DFT results

We ran PBE on SiC (Pmma) and found that its V/N is 10.7 Å³/atom. Experimentally, SiC (R3m) has a volume of 10.33 Å³/atom (diffraction).

We ran PBEsol on ZrTiN2 (P4/mmm) (remark: doubtful: it includes the strain energy of another functional's geometry) and found that its energy per atom referenced to the P3m1 structure is 34.44 meV per atom.

We ran PBE+D3(BJ) on Ga2SeS (P3m1) (uniaxially strained by +3% along [1-100]) and found that its unit-cell parameter a is 3.771 Å, its c is 31.08 Å, its ρ is 4.428 g/cc, its mean distance to the closest neighbouring atom is 2.422 Å, its minimum distance from Se to its nearest neighbors is 2.465 Å and its longest center-to-vertex distance in the Se coordination polyhedron is 2.483 Å.

We ran PBEsol on SnGe2O6 (C2/c) ((001) biaxial strain, ε∥ = +1%, ε⊥ = 0) (remark: without LO-TO splitting) and found that its highest Γ-point phonon frequency is 937 1/cm.

We ran PBEsol on GdGaAl2O6 (Cm) and found that its V/N is 11.3 Å³/atom.

When AlB5N4P2 (P3m1) is calculated with GFN1-xTB (tight binding), the V/N is 10.7 Å³/atom.

When Cu2AlGaS4 (I-4) (-3% equibiaxial strain in (001)) is calculated with PBE+D3, the reciprocal of the direction-averaged inverse hole effective mass is 0.508 mₑ.

When Ge2Si (Imm2) (external pressure of 8 GPa) is calculated with PBEsol, the lowest ω_opt(Γ) (< 0 if imaginary) is 72.49 1/cm.

We ran PBE on In5AlSb6 (Cm) (using the Ga5AlSb6 cell parameters) and found that its calculated band gap is 0.70 eV.

When CaVS3 (P4mm) (AFM stacking of FM (100) layers) is calculated with LDA (remark: doubtful: it includes the strain energy of another functional's geometry), the energy difference E − EFM (reference initialized as FM) is -316.6 meV per V atom.

We ran rVV10 on TiW2TaSi4 (Pmm2) (remark: doubtful: it includes the strain energy of another functional's geometry) and found that its formation energy per atom is -0.11 eV/atom.

We ran PBE0@PBE on rhombohedral molybdenum disulphide (external pressure of 0.5 GPa) and found that its calculated Eg (direct) is 2.951 eV.

When cubic perovskite BTO (uniaxially strained by +1% along [110]) is calculated with PBEsol (remark: doubtful), the reciprocal of the direction-averaged inverse hole effective mass is 1.133 mₑ.

When PbMgSSe (R3m) is calculated with PBE, the formation energy per atom is -0.85 eV/atom.

We ran r2SCAN on Mg2CdIn2SiO8 (Cm) and found that its V/N is 12.0 Å³/atom.

We ran WC on Mg3Se2Te (P3m1) (+0.75% biaxial strain in the (0001) plane) and found that its V/N is 29.0 Å³/atom.